Computed values

Crystal	Space group	System	Theory	Remark	Result	experiment
MgScPtCu	F$\bar{4}$3m	-	DFT-PBEsol	-	formation energy from the elements -0.7 eV atom⁻¹	-
ordered Al$_{0.8}$Ga$_{0.2}$As	Imm2	-	HISS+SOC	-	volume 23 Å³ per atom	-
RhAsSe	P2$_1$3	+1.5% isotropic strain within the (111) plane	DFT-HSE06	-	calculated band-gap energy 1.3 eV	-
InSc	P4/mmm	-	AM05	-	DOS within ~0.2 eV of E$_F$ 1.002 states/eV per atom; ⟨v$_F$⟩ 2.940 10⁵ m/s	-
CuSiP2	P-4m2	-	PET-OMat-S (machine-learned potential)	-	volume 18 Å³ per atom	-
LiAlSe2	I-42d	-	PET-OMAD-S (machine-learned potential)	-	volume 23 Å³ per atom	-
Nb$_4$CuGaC$_2$	P$\bar{6}$m2	-	DFT-PBEsol	-	formation energy from the elements -0.4 eV atom⁻¹	-
InAu$_2$Bi	Pm	-	DFT-HSE06	doubtful: it relaxed to a cell whose proportions differ from the given one's by over 8%	calculated band-gap energy 0.0 eV	-
YCu$_2$GeSi	I4mm	-	DFT-r2SCAN	-	DOS within ~0.2 eV of E$_F$ 0.217 states/eV per atom	-
phosphorus	R$\bar{3}$m	at 4 GPa	DFT (LDA)	-	min. optical phonon freq. at Γ (imag. as negative) 90.52 cm⁻¹	-
SrPtSn$_2$Si	I4mm	-	HSE12s	-	DOS within ~0.2 eV of E$_F$ 0.222 states/eV per atom	-
Cd$_6$Se$_3$Te$_2$S	P31m	-	Stillinger-Weber (force field)	-	Hill shear modulus 27.42 GPa; E$_{VRH}$ 69.57 GPa; maximum zone-centre vibrational frequency of the computational cell 345.9 cm⁻¹; formation energy referenced to the P3m1 phases of Cd$_2$SeTe and Cd$_2$SeS -2.301 meV atom⁻¹; VRH Poisson's ratio 0.269; longitudinal sound speed in the polycrystalline material 3.901 km/s	-
CaF2	Fm-3m	-	DFT (LDA)	-	calculated band-gap energy 7.4 eV	band gap 12.6 eV
ordered BaAgBiSe$_{2.5}$S$_{0.5}$	Pm	-	MS2	doubtful: it includes the strain energy of another functional's geometry	formation energy referenced to the P21/m phases of BaAgBiSe$_3$ and BaAgBiS$_3$ 2.050 meV atom⁻¹	-
TiSiC$_2$	P3m1	uniaxial strain ε = -3% along [0001]	PBEsol+DMFT	-	largest long-lived d-shell local moment in the paramagnetic state 0.000 μB; maximum short-time (τ = 0) d-shell moment 1.462 μB	-
In2Zn4YLaMg2	C222, orthorhombic	-	DFT-r2SCAN	-	formation energy from the elements -0.4 eV atom⁻¹	-
AlN	F-43m	+2.25% shear strain between [110] and [001]	DFT-r2SCAN	-	strain energy 3.268 meV atom⁻¹; stress in shear 4.467 GPa	-
Cs$_2$PbBr$_4$	C2/m	-1% isotropic strain within the (010) plane	DFT-r2SCAN	without LO-TO splitting	highest phonon wavenumber at q = 0 (without LO–TO splitting) 127 cm⁻¹	-
AlBAs$_2$	P$\bar{4}$m2	-3% isotropic strain within the (100) plane	WC	-	strain energy 23.50 meV atom⁻¹; mean in-plane stress (negative in compression) -6.707 GPa	-
ordered ZrS$_{0.5}$Se$_{0.5}$Te	P3m1	at 1.5 GPa	r²SCAN+D3(BJ)	without LO-TO splitting	highest phonon wavenumber at q = 0 (without LO–TO splitting) 296 cm⁻¹	-
silicon carbide	P4$_2$/mnm	-	vdW-DF3-opt1	-	volume 11 Å³ per atom	SiC (R3m): volume 10.33 Å³/atom (diffraction)
NaAuAl$_2$Se$_4$	I$\bar{4}$	-	N12	doubtful	relative permittivity ε$_r$ (electronic contribution, averaged over directions) 6.608; static refractive index n(0) averaged over directions 2.571	-
Na2Ga2OSe3	C2	-	r²SCAN+D4	-	min. optical phonon freq. at Γ (imag. as negative) 65.19 cm⁻¹; relative permittivity ε$_r$ (electronic contribution, averaged over directions) 4.734; static refractive index n(0) averaged over directions 2.176	-
ordered In$_{0.75}$Ga$_{0.25}$P$_{0.75}$As$_{0.25}$	Cm	-2.4% isotropic strain within the (001) plane	DFT-r2SCAN	-	volume 24 Å³ per atom	-
Zr$_2$TiFe$_3$	R$\bar{3}$m	-	DFT-r2SCAN	doubtful	min. optical phonon freq. at Γ (imag. as negative) 141.2 cm⁻¹	-
Cr$_5$MoSi$_2$	P$\bar{4}$m2	-	MACE-MPA-0 (machine-learned potential)	-	volume 12 Å³ per atom	-
MoIr	P4/mmm	-	DFT (LDA)	-	basal-plane resistivity scaling figure of merit (ρ$_{0λ}$) 6.717 10⁻¹⁶ Ω m²; bulk resistivity × MFP, c direction 8.448 10⁻¹⁶ Ω m²	-
Mg$_2$Li	C2/c	-	DFT-HSE06	-	DOS within ~0.2 eV of E$_F$ 0.368 states/eV per atom	-
Y3Sc3CuSi2	P-62m	-	DFT (LDA)	doubtful: it includes the strain energy of another functional's geometry	formation energy from the elements -0.5 eV atom⁻¹	-
PtTe	R$\bar{3}$m	uniaxial strain ε = -2.4% along [1$\bar{1}$00]	r²SCAN+D3(BJ)	-	min. optical phonon freq. at Γ (imag. as negative) 88.95 cm⁻¹	-
Mg$_3$Cd$_2$HgS$_6$	P3m1	-	PET-MAD-S 1.6 (machine-learned potential)	without LO-TO splitting	highest phonon wavenumber at q = 0 (without LO–TO splitting) 395 cm⁻¹	-
Na$_2$AgAuSe$_2$	P$\bar{6}$m2	-	DFT-r2SCAN	-	volume 23 Å³ per atom	-